We ran DFT-PBEsol on the (0001) surface of Ga2Se3 in P6122 (9.6 Å film) and found that its theoretical band-gap energy is 1.20 eV. In experiments on bulk Ga2Se3 (phase not stated), the band gap is 1.9 eV.
We ran DFT-PBEsol on a (101̄1)-oriented trigonal Ag2 Au1 surface in P3̄m1 (4.8 Å thick film) and found that its theoretical band-gap energy is 0.00 eV.
When cubic Ba1 Eu3 O4 in Pm3̄m is calculated with DFT-HSE06, the net spin moment is 2.62 μ_B/atom.
We ran DFT-PBE on BaSr3Zr4O12 in Pm and found that its average volume per atom is 14.4 Å^3/atom.
When a sheet of Hf3S2Se2Te2 in C2/m (1 layer) is calculated with rev-vdW-DF2, the formation energy is -1.21 eV atom⁻¹.
We ran PBE+D3 on a (112̄0)-oriented rhombohedral Al5 As4 P1 surface in R3m (8.0 Å thick film) (remark: doubtful: it includes the strain energy of another functional's geometry) and found that its surface energy is 0.92 J/m².
We ran DFT-r2SCAN on an In atom occupying a Cd lattice site in zinc-blende CdSe in F4̄3m (sublattice concentration 1/16) (remark: doubtful: the moment doesn't fit the electron count, so bands are partly filled on this k-mesh) and found that its theoretical largest E_g near the Fermi energy is 0.772 eV and its theoretical E_LUMO − E_HOMO is 0.000 eV. In the lab, undoped CdSe (sphalerite, F-43m) shows a band gap of 1.7 eV (300 K, direct).
When the (100) surface of RuCoSi2 in P21 (9.2 Å film) is calculated with DFT (LDA) (remark: doubtful: it includes the strain energy of another functional's geometry), the surface energy is 2.92 J/m².
We ran DFT-PBE on a (001)-oriented orthorhombic Co4 Fe1 surface in Immm (12.6 Å thick film) and found that its work function φ is 4.46 eV.
We ran DFT-PBEsol on HfTa2C3 in P-3m1 and found that its electronic DOS in a window of about ±0.4 eV centered on the Fermi energy is 0.279 states/eV per atom.
When a neutral missing Al atom (site 1 of 3) in orthorhombic Al6 Nb1 Ta1 in Cmmm (-0.75% biaxial strain in the (010) plane ({001} in the parent tetragonal cell), 32-atom supercell, referenced to the pure elements) is calculated with DFT-PBEsol, the energy of formation is 2.23 eV.
When a (010)-oriented orthorhombic Al3 As2 P1 surface in Imm2 (12.0 Å thick film) is calculated with HSE06@PBE, the E_vac − E_VBM is 5.83 eV.
We ran BLYP on isoferroplatinum (Pt₃Fe) (remark: doubtful) and found that its electronic DOS in a window of about ±0.4 eV centered on the Fermi energy is 1.076 states/eV per atom and its spin polarization near the Fermi level is -36.21 %.
We ran SCAN on V substituting for Mo in a sheet of MoSe2 (25% V) and found that its E_vac − E_CBM is 5.54 eV.
When a vanadium atom occupying a W lattice site (next to 3 S and 3 Te) in rhombohedral S3 Te1 W2 in R3m (sublattice concentration 1/8) is calculated with PBE+D3(BJ), the theoretical E_LUMO − E_HOMO is 0.000 eV.
We ran DFT (LDA) on the (11-20) surface of 2H-LiNbS2 in P63/mmc (6.7 Å film) and found that its E_vac − E_VBM is 4.15 eV.
We ran DFT-HSE06 on a (110)-oriented cubic S2 Sn1 surface in Pa3̄ (4.5 Å thick film) (remark: doubtful: the cells may differ in a second way, such as a distortion that only some of them made, so their differences needn't come from the stated change) and found that its theoretical band-gap energy is 2.50 eV. As measured, bulk S2 Sn1 (P-3m1) has a band gap of 2.34 eV (indirect absorption edge at 5-300 K).
We ran DFT-r2SCAN on an O atom occupying a N lattice site (site 4 of 4) in rhombohedral N7 Sc6 Y1 in R3̄m (doped with 4.76% oxygen) and found that its a-axis lattice constant is 3.227 Å, its unit cell dimension c is 55.35 Å, its average distance from the dopant site to its 6 nearest neighbors is 2.316 Å and its volume change per atom is -0.247 %.
We ran PET-OMAD-S (machine-learned potential) on a neutral missing Rh atom in tetragonal Rh1 Zr2 in I4/mcm (24-atom supercell, Rh-rich conditions) and found that its energy of formation is 2.66 eV.
We ran DFT-PBE on tetragonal N2 Ti1 Zr1 in P4/mmm and found that its average volume per atom is 11.0 Å^3/atom.
We ran DFT-PBEsol on a (110)-oriented zinc-blende SiGe surface in F4̄3m (H-terminated 11.7 Å slab) and found that its E_vac − E_CBM is 3.56 eV.
When tetragonal Al2 P1 Sb1 in P4̄m2 is calculated with DFT-HSE06, the theoretical band-gap energy is 1.26 eV.
When Ru2Al3 in I4/mmm is calculated with DFT-PBE, the formation energy is -0.67 eV atom⁻¹.
When a 2D form of monoclinic Ga3 Se1 Te2 in C2/m (layer number N = 1) is calculated with DFT (LDA), the E_vac − E_VBM is 5.26 eV.